HSEsol run on Al2PAs (R3m), (11-20) surface, 7.9 Å film finished: calculated E_gap = 1.92 eV
PBE+D3(BJ) run on beta-InSe finished: calculated E_gap = 0.36 eV [experiment: band gap 1.34 eV (as the energy of the lowest free exciton, at 17 K, by optical absorption, on a single crystal)]
HSEsol run on Si2GeSn (P3m1), (11-20) facet, H-capped slab of thickness 10.3 Å finished: calculated E_gap = 1.59 eV
HSE06@PBE run on scotlandite (PbSO3) finished: calculated E_gap = 4.43 eV
DFT-PBE run on BaSrZn2O2S2 (Amm2) finished: calculated E_gap = 2.37 eV
PBE0@PBE run on AsSbCl3I3, 2D sheet finished: calculated E_gap = 4.58 eV
PBE0@PBE run on GaAl3O6 (Cm) finished: calculated E_gap = 6.09 eV [experiment: GaAl3O6 (alloy, R-3c): band gap 7.88 eV (film, XPS energy-loss onset)]
DFT (LDA) run on Mg2Zn2Si4P5N3 (P1) finished: calculated E_gap = 1.01 eV
DFT-PBE run on Pt3Au (C2/c) finished: calculated E_gap = 0.00 eV
PBE+D3 run on thortveitite-type Mg2As2O7, (110) facet, d_slab = 10.4 Å finished: calculated E_gap = 3.19 eV
HSE06@PBE run on GaAlAs2 (Cm), (010) facet, d_slab = 4.0 Å finished: calculated E_gap = 2.63 eV
DFT (LDA) run on alpha-MnTe (P63/mmc), (10-10) facet, d_slab = 7.3 Å (remark: not the ground state) finished: calculated E_gap = 0.00 eV [experiment: bulk MnTe (NiAs type, P63/mmc): optical gap 1.3 eV (approximate value)]
PBE+D3(BJ) run on AlGa3Te2Se2 (Cm) finished: calculated E_gap = 0.48 eV
DFT-HSE06 run on NaBiSeTe (R3m), (11-20) facet, d_slab = 6.5 Å finished: calculated E_gap = 1.19 eV
DFT-HSE06 run on corundum-type In2O3, (0001) facet, d_slab = 9.7 Å finished: calculated E_gap = 2.87 eV [experiment: bulk In2O3 (corundum (α), R-3c): optical gap 3.7 eV]
DFT (LDA) run on LaScTe3 (P3m1), sheet, 3 layers finished: calculated E_gap = 0.00 eV